| crystal | space group | theory | result | observed |
|---|---|---|---|---|
| K2Mn2C12O12·2H2O | P21/c | r2SCAN+rVV10 shifted to the HSE06 gap | lowest photon energy with direct absorption coefficient α_dir ≥ 1 μm⁻¹ 3.29 eV; calculated onset–gap separation (E_onset − E_gap) 0.01 eV; lowest photon energy with direct absorption coefficient α_dir ≥ 10 μm⁻¹ 3.33 eV; absorption coefficient at 589 nm from direct transitions 0.00 per μm; limiting efficiency of a 0.5-micrometre-thick solar cell based on the direct absorption spectrum 1.0 % | - |
| RbKMg₂Bi₂ | P4mm | r2SCAN+rVV10 | shortest Mg–Bi distance 2.99 Å; shortest K–Bi distance 3.68 Å; shortest Rb–Bi distance 3.72 Å | - |
| Sc₄CuZnAl₂ | R-3m | DFT-r2SCAN | mean Bader atomic volume of scandium 12.3 Å3; mean Bader atomic volume of copper 22.8 Å3; mean Bader atomic volume of zinc 23.0 Å3; mean Bader atomic volume of aluminum 27.2 Å3 | - |
| HfF4 | C2/c | DFT-r2SCAN | m_e* (DOS) 1.2 m0; conduction-band effective DOS at room temperature 3.4e+19 cm⁻³; gap to the next-higher conduction band 0.97 eV; hole effective mass 6.2 m0; density-of-states mass m_d* for holes 8.5 m0; VB effective density of states at room temperature 6.2e+20 cm⁻³ | - |
| NaPb₂CeS₄ | P2/m | r2SCAN+rVV10 | m_e* along b 1.9 m0; electron m* at 2° relative to the a axis 7.8 m0 | - |
| Ba5Mg3 | P4/mmm | DFT-r2SCAN | shortest Ba–Mg distance 3.77 Å | - |
| K6H5Cl | C2/m | DFT-r2SCAN | m_e* (DOS) 2.1 m0; conduction-band effective DOS at room temperature 7.6e+19 cm⁻³; gap to the next-higher conduction band 0.30 eV; hole effective mass 5.2 m0; density-of-states mass m_d* for holes 11 m0; VB effective density of states at room temperature 9.7e+20 cm⁻³ | - |
| Ag₆Mo₂O₇ClF₃ | P3m1 | DFT-r2SCAN | r2SCAN band gap without spin-orbit coupling 1.99 eV | - |
| Ba₂Au₃ZnGa₄ | P-4m2 | DFT-r2SCAN | unsigned quadrupole coupling constant (QCC) of Zn 3.11 MHz; max. NQR freq. (Zn) 0.932 MHz | - |
| SrEu(CN2)Cl2 | Cm | DFT-r2SCAN | E_hull 1 meV/atom; atomisation energy per atom 5.18 eV/atom; ρ 3.98 g/cm³ | - |
| AuSc₆Se₅ | C2/m | DFT-r2SCAN | R(450 nm) 34 %; R(550 nm) 41 %; R(633 nm) 50 %; R(650 nm) 52 % | - |
| CoNi₁₄Cu | Amm2 | DFT-r2SCAN | ω_p 5.79 eV; √⟨v_F²⟩ 3.44 ×10⁵ m/s; ρ_0 × λ 7.52 ×10⁻¹⁶ Ω m²; smallest intraband plasma frequency 5.40 eV; maximum plasma energy ħω_p 5.98 eV; resistivity × MFP along the best axis 6.82 ×10⁻¹⁶ Ω m² | - |
| SrPdNpO₆ | P-31c | r2SCAN shifted to the HSE06 gap | lowest photon energy with direct absorption coefficient α_dir ≥ 1 μm⁻¹ 3.01 eV; calculated onset–gap separation (E_onset − E_gap) 0.04 eV; lowest photon energy with direct absorption coefficient α_dir ≥ 10 μm⁻¹ 3.96 eV; absorption coefficient at 589 nm from direct transitions 0.00 per μm; limiting efficiency of a 0.5-micrometre-thick solar cell based on the direct absorption spectrum 4.1 % | - |
| Na₃Er₃TeS₈ | R-3m | DFT-r2SCAN | average electron effective mass 0.49 m0 | - |
| TlAg(SO4)2 | C2/m | DFT-r2SCAN | unsigned quadrupole coupling constant (QCC) of S 4.72 MHz; max. NQR freq. (S) 2.36 MHz | - |
| NbPdAu | Pnma | DFT-r2SCAN | elastic stiffness constant C11 298 GPa; elastic stiffness constant C12 189 GPa; elastic stiffness constant C13 107 GPa; elastic stiffness constant C22 282 GPa; elastic stiffness constant C23 163 GPa; elastic stiffness constant C33 354 GPa | - |
| Na₃Cd₂IrO₆ | C2/m | DFT-r2SCAN | mean atomic volume 12.3 Å3/atom | volume = 12.34 Å³/atom (diffraction) |
| (H₃O)CdCl₃ | Pnma | r2SCAN+rVV10 shifted to the HSE06 gap | n (E ∥ a, λ = 589 nm) 1.76; index of refraction for b-polarized light (589 nm) 1.78; real part of the refractive index for E ∥ c at 589 nm 1.75 | - |
| KAuSe₅ | Ibam | r2SCAN+rVV10 | E_hull 17 meV/atom; atomisation energy per atom 2.98 eV/atom; ρ 5.29 g/cm³; formation enthalpy with spin-orbit coupling -0.368 eV/atom | - |
| YNiP₂ | I-4m2 | DFT-r2SCAN | shortest Ni–P distance 2.22 Å; shortest Y–P distance 2.93 Å | - |
| Y₃Au₂Al₉ | Immm | DFT-r2SCAN | DOS(E_F) (with SOC) 0.24 per eV per atom | - |
| Rb₄PbU₃O₁₂ | Im-3m | r2SCAN with spin–orbit coupling | energy separation of the spin-split valence bands 0.00 meV; valence-band spin-splitting coefficient α 0.00 eV Å; SOC-induced conduction-band spin splitting 0.00 meV; spin-splitting coefficient α_CB 0.00 eV Å | - |
| BaSrAg₃ | Cmcm | DFT-r2SCAN | N(E_F) 0.47 per eV per atom | - |
| AuTi4N3 | P63/mmc | DFT-r2SCAN | ε′(633 nm) -9.4; ε″(633 nm) 22 | - |
| Ag5Pb2O6 | P-31m | DFT-r2SCAN | ω_p 2.43 eV; √⟨v_F²⟩ 6.01 ×10⁵ m/s; ρ_0 × λ 49.7 ×10⁻¹⁶ Ω m²; smallest intraband plasma frequency 1.96 eV; maximum plasma energy ħω_p 2.64 eV; resistivity × MFP along the best axis 42.1 ×10⁻¹⁶ Ω m² | - |
| SrCu₃P₂ | C2/m | DFT-r2SCAN | B_0 67 GPa | - |
| Ba₃Y₂WO₉ | P-3m1 | DFT-r2SCAN | mean Bader atomic volume of barium 23.7 Å3; mean Bader atomic volume of yttrium 11.9 Å3; mean Bader atomic volume of tungsten 8.5 Å3; mean Bader atomic volume of oxygen 14.4 Å3 | - |
| Tl2HCl3 | P-1 | r2SCAN+rVV10 | mean energy of the filled chlorine 3p states measured from the valence band edge -2.04 eV | - |
| Sr₃Th₂PuAs₆ | C2/m | r2SCAN+rVV10 | shortest Pu–As distance 2.93 Å; shortest Th–As distance 2.98 Å; shortest Sr–As distance 3.16 Å | - |
| Cs₃Sb₂(NO₃)₃F₆ | C2/c | r2SCAN with spin–orbit coupling | energy separation of the spin-split valence bands 0.00 meV; valence-band spin-splitting coefficient α 0.00 eV Å; SOC-induced conduction-band spin splitting 0.00 meV; spin-splitting coefficient α_CB 0.00 eV Å | - |
| Tl₂ZrBr₆ | R-3 | r2SCAN+rVV10 shifted to the HSE06 gap | lowest photon energy with direct absorption coefficient α_dir ≥ 1 μm⁻¹ 3.63 eV; calculated onset–gap separation (E_onset − E_gap) 0.07 eV; lowest photon energy with direct absorption coefficient α_dir ≥ 10 μm⁻¹ 3.93 eV; absorption coefficient at 589 nm from direct transitions 0.00 per μm; limiting efficiency of a 0.5-micrometre-thick solar cell based on the direct absorption spectrum 0.8 % | - |
| SrCrO4 | I41/amd | DFT-r2SCAN | energy separation between the two highest valence bands 0.01 eV | - |